Computed values

According to PBEsol, Sn3HgCd2Ag6S6Se6 (#1) has a volume per atom of 25.5 A^3/atom.
At the MACE-MPA-0 (machine-learned potential) level, Sn2CuNi (#164) shows a volume per atom of 18.4 A^3/atom.
At the r2SCAN level, wolframite nickel tungsten oxide (remark: not the ground state) shows a volume per atom of 10.6 A^3/atom. Experimentally, it has a volume of 10.65 Å³/atom (diffraction).
At the r2SCAN+rVV10 level, MnMg2I6 (#162) shows a volume per atom of 34.0 A^3/atom.
According to r2SCAN, GaCuPdLa (#160) has a volume per atom of 20.3 A^3/atom.
According to MACE-MPA-0 (machine-learned potential), Ag5Zr (#12) has a volume per atom of 18.7 A^3/atom.
At the HSE06 level, Ga5AlAgSr (#99) shows a volume per atom of 20.8 A^3/atom.
According to r2SCAN, AlGa6BP4Sb4 (#8) has a volume per atom of 23.1 A^3/atom.
At the PBEsol level, Pt6Cu5As (Immm) shows a volume per atom of 13.5 A^3/atom.
According to r2SCAN, LiH3Si2O6 (#43) has a volume per atom of 9.9 A^3/atom.
According to PBEsol, Ir2Ta (#65) has a volume per atom of 15.1 A^3/atom.
According to EAM (force field), Ag (metallic silver) (#225) has a volume per atom of 17.1 A^3/atom. Experimentally, it has a volume of 16.87 Å³/atom (diffraction).
At the r2SCAN level, In2AlGa3P4As2 (C2) shows a volume per atom of 22.8 A^3/atom.
According to PET-OMat-S (machine-learned potential), Al2Zn2Fe3Mn (#69) (remark: doubtful: it relaxed to a cell whose proportions differ from the given one's by over 8%) has a volume per atom of 12.8 A^3/atom.
At the PBEsol level, In2VTi3 (#38) shows a volume per atom of 17.3 A^3/atom.
At the PBEsol level, InScSr (#129) shows a volume per atom of 31.1 A^3/atom.
At the r2SCAN level, BiPd4InSb2 (#44) shows a volume per atom of 20.9 A^3/atom.
According to PET-OMAD-S (machine-learned potential), CdAg2SiS2Se2 (#42) has a volume per atom of 23.2 A^3/atom.
At the HSE06 level, Cd2KRbAs2 (#164) shows a volume per atom of 31.5 A^3/atom.
According to PET-OMat-S (machine-learned potential), CuAuSr2 (#11) has a volume per atom of 29.3 A^3/atom.
At the SevenNet-l3i5 (machine-learned potential) level, BaAgP (P63/mmc) shows a volume per atom of 26.8 A^3/atom. Experiment gives BaAgP (P63/mmc) a volume of 25.76 Å³/atom (diffraction).
According to PBEsol, MoCoCaSrO6 (#82) has a volume per atom of 11.6 A^3/atom.
According to PBEsol, Cd4RhY (#216) has a volume per atom of 19.8 A^3/atom.
According to HSE06, ScAsS4 (I-4) has a volume per atom of 27.3 A^3/atom.